First-principles data

Calculations on the (111) surface of vacancy-ordered double perovskite Cs2SnBr6 in Fm-3m (12.5 Å film) with vdW-DF-cx (remark: doubtful: it includes the strain energy of another functional's geometry) yield a surface energy of 0.20 J/m^2. Calculations on a sheet of GaAlCl6 with PBE+D3 yield an E_vac − E_VBM of 7.89 eV. Calculations on Sn substituting for Al in GaAlO3 in R3c (1 in 8) with DFT (LDA) (remark: doubtful: it includes the strain energy of another functional's geometry) yield a substitution energy of 7.12 eV. With DFT-PBEsol, we obtain for the (11-20) surface of InGaP2 in P3m1 (6.1 Å film) an E_vac − E_VBM of 5.49 eV. Calculations on In2SeS in Pmn21, No. 31 with DFT-PBE yield a lowest optical-branch frequency at the BZ center (negative for an imaginary mode) of 36.19 cm⁻¹. With PBE+D3(BJ), we obtain for B3N2P in R32, No. 155 an a-axis lattice constant of 4.435 angstrom and a c-axis length of 26.26 angstrom. With rVV10, we obtain for neutral V_{Ag} in Ta2AgSb3 in P-4m2, No. 115 (24 atoms per supercell) a density of electronic states g(E) within roughly 0.4 eV on either side of the Fermi level of 0.556 states/eV per atom. With DFT-PBE, we obtain for the (11-20) surface of HfNb2VC4 in R3m (4.7 Å film) a surface energy of 3.18 J/m^2. In the lab, HfSiO4 (I41/amd) shows a formation enthalpy of -2050 kJ/mol (powder, 298 K, drop solution calorimetry). With DFT-PBE, we obtain for zircon-type hafnium silicate an enthalpy of formation of -3.10 eV/atom. With DFT-r2SCAN, we obtain for neutral V_{Mo} in MoWNb in P3m1, No. 156 (vs. pure elements, 27 atoms/cell) (remark: doubtful) an energy of formation of 4.27 eV. In the lab, GaSe (P-6m2) shows an ionisation energy of 5.4 eV (ultraviolet photoemission in ultrahigh vacuum). With MS2, we obtain for a sheet of β-gallium selenide (1-layer) an E_vac − E_VBM of 6.09 eV. Calculations on neutral V_{Ta} in sodium tetrathiotantalate (Na3TaS4) in P-43m, No. 215 (vs. pure elements, 32 atoms/cell) with DFT-PBEsol yield an energy of formation of 9.36 eV. With optB86b-vdW, we obtain for a sheet of CdI2-type hafnium disulfide (2 layers thick) an E_vac − E_VBM of 6.45 eV. With DFT-PBEsol, we obtain for the (1 0 1) surface plane of Ta2Be in I4/mcm, No. 140 (7.5 Å thick layer) a calculated band gap of 0.00 eV. With vdW-DF-cx, we obtain for tetragonal PdBi2 a density of electronic states g(E) within roughly 0.2 eV on either side of the Fermi level of 0.388 states/eV per atom and a Fermi velocity averaged over the Fermi surface of 9.458 10⁵ m/s. With PET-MAD-S 1.6 (machine-learned potential), we obtain for Li2La2Si3 in Cmcm a cell volume per atom of 21.1 A^3/atom.